Calculated properties

With r2SCAN, we obtain for HfTi2N3 [P-3m1] a cell parameter a of 3.082 Å and a lattice parameter c of 7.469 Å.

With PBEsol, we obtain for tetragonal GeSi₅ [I4̄m2, no. 119] a calculated lowest direct bandgap of 0.479 eV.

In the lab, AlH3 (R-3c) shows an optical gap of 3.72 eV (powder, UV-vis diffuse reflectance absorption edge). Calculations on AlH3 [Fd-3m] with r2SCAN yield a calculated electronic band gap of 3.87 eV.

Calculations on Mg3Cd3S5Se [P3m1] with PBEsol yield a cell parameter a of 3.778 Å and a lattice parameter c of 18.52 Å.

Calculations on a 2D sheet of Mo₃S₅Se with SCAN (remark: doubtful) yield a valence band maximum below the vacuum level of 5.92 eV.

Calculations on cubic As₃Ga₄Sb [P4̄3m, no. 215] with r2SCAN (remark: doubtful: it includes the strain energy of another functional's geometry) yield a mixing enthalpy with respect to F4̄3m GaSb and F4̄3m GaAs of 29.66 meV/atom.

With PET-OMAD-S (machine-learned potential), we obtain for a neutral Ta-on-Zr antisite in HfTa2ZrSi4 [Pmm2] (32-atom cell, from the pure elements) a formation energy of 0.34 eV.

With PBE, we obtain for substitutional Li on the Mg site (site 1 of 3) in hexagonal Mg₇Ti [P6̄m2, no. 187] (1 in 21) a DOS near E_F (about ±0.4 eV) of 0.695 states/eV per atom, a DOS spin polarization near E_F of 13.54 % and a maximum site-projected spin moment of 1.168 μB.

With PBE, we obtain for substitutional Bi on the Sn site in chalcopyrite P₂SnZn [I4̄2d, no. 122] (1 in 8) (remark: doubtful) a net spin magnetisation per cell of 0.103 μB and a maximum site-projected spin moment of 0.017 μB.

With PBEsol, we obtain for the hexagonal AlC₂V(112̄0) surface [P6₃mc, no. 186] (8.2 Å film) a valence band maximum below the vacuum level of 4.55 eV.

With r2SCAN+rVV10, we obtain for the (11-20) surface of HCdOCl [P63mc] (7.3 Å film) (remark: doubtful: it includes the strain energy of another functional's geometry) a surface energy of 0.59 J m⁻².

Calculations on the trigonal CSSc₂(112̄0) surface [P3m1, no. 156] (5.6 Å film) with PBE yield an E_vac − E_CBM of 2.47 eV.

Calculations on the B1 HfN(001) surface (13.5 Å film) with PBEsol yield a surface energy of 1.73 J m⁻².

Calculations on monoclinic AgMo [P2₁/m, no. 11] with EAM (force field) (remark: doubtful) yield a volume per atom of 17.5 Å3/atom.

With r2SCAN+D3(BJ), we obtain for orthorhombic AlAsGaP [I2₁2₁2₁, no. 24] (remark: doubtful: it includes the strain energy of another functional's geometry) a mixing enthalpy with respect to P4̄m2 Al₂PAs and P4̄m2 Ga₂PAs of 3.103 meV/atom.

Calculations on 2H-S₂Ta with PBE+D3(BJ) yield a DOS near E_F (about ±0.2 eV) of 0.742 states/eV per atom.

Calculations on the C₂Ca-II(010) surface (4.1 Å film) with PET-MAD-S 1.6+D3(BJ) (machine-learned potential) yield a surface energy of 0.97 J m⁻².

Calculations on substitutional P on the S site in rhombohedral S₃Sn₂Te [R3̄m, no. 166] (1 in 12) with PBEsol yield a cell parameter a of 7.759 Å, a lattice parameter c of 17.48 Å, a mean distance between the dopant and its 3 nearest neighbours of 2.604 Å and a lattice volume change on a per-atom basis of 0.928 %.

With optB86b-vdW, we obtain for a 2D sheet of monoclinic MoS₃Se₃W₂ [Cm, no. 8] (1 layer) (remark: doubtful) a valence band maximum below the vacuum level of 5.71 eV.

Calculations on substitutional Mg on the In site (next to 1 As and 3 P) in CuPt-ordered AsIn₂P (1 in 14) with PBEsol yield a cell parameter a of 4.215 Å, a lattice parameter c of 20.75 Å, a mean distance between the dopant and its 4 nearest neighbours of 2.555 Å and a lattice volume change on a per-atom basis of -0.777 %.

Calculations on substitutional C on the N site in a sheet of BrNZr (1 in 8) with PBE (remark: doubtful) yield a net spin magnetisation per cell of 0.110 μB and a maximum site-projected spin moment of 0.016 μB.

With PBEsol, we obtain for substitutional P on the Se site (site 1 of 3) in a sheet of PdS₃Se₃Ta₂ (1 in 9) a DOS near E_F (about ±0.4 eV) of 0.197 states/eV per atom.

With HSEsol, we obtain for monoclinic Al₃As₅In₃Sb [Cm, no. 8] a calculated widest DOS gap near the Fermi level E_F of 1.036 eV and a calculated HOMO-LUMO gap of 1.036 eV.

With Stillinger-Weber (force field), we obtain for the rhombohedral Cd₅S₄Se(112̄0) surface [R3m, no. 160] (8.3 Å film) a surface energy of 0.88 J m⁻².

With PBEsol, we obtain for a neutral Si vacancy (site 3 of 8) in GeSi4 [R3m] (30-atom cell) a mean outward NN displacement Δr around the defect of -0.335 Å and a maximum atomic displacement in the host lattice of 0.355 Å.

With RPBE, we obtain for Ti3IrSi4 [Pm] a DOS near E_F (about ±0.4 eV) of 0.557 states/eV per atom.

Calculations on the (11-20) surface of CdAs2O6 [P-31m] (9.8 Å film) with HSE06@PBE yield a calculated lowest direct bandgap of 3.045 eV.

With PBEsol, we obtain for substitutional Si on the P site (next to 1 Al and 3 Ga) in trigonal Al₂GaP₃ [P3m1, no. 156] (16.7% Si) (remark: doubtful) a net spin magnetisation per cell of 0.273 μB and a maximum site-projected spin moment of 0.070 μB.

Calculations on neutral C in an interstitial position in rhombohedral Sb [R3̄m, no. 166] (32-atom cell, from the pure elements) with PBE yield a formation energy of 3.50 eV.

When GaP0.5As0.5 (alloy, F-43m) is measured, the band gap is 2.05 eV. With HSE06@PBE, we obtain for trigonal AsGa₂P [P3m1, no. 156] a calculated widest DOS gap near the Fermi level E_F of 1.560 eV and a calculated HOMO-LUMO gap of 1.560 eV.

With SCAN, we obtain for substitutional Si on the N site (site 3 of 4) in triclinic Al₂N₄NbO₂Ta [P1, no. 1] (1 in 12) a net spin magnetisation per cell of 1 μB and a maximum site-projected spin moment of 0.194 μB.

With PBEsol+D3(BJ), we obtain for a 2D sheet of tetragonal HLiO [P4/nmm, no. 129] (1 layer) a formation energy from the elements of -1.58 eV atom⁻¹.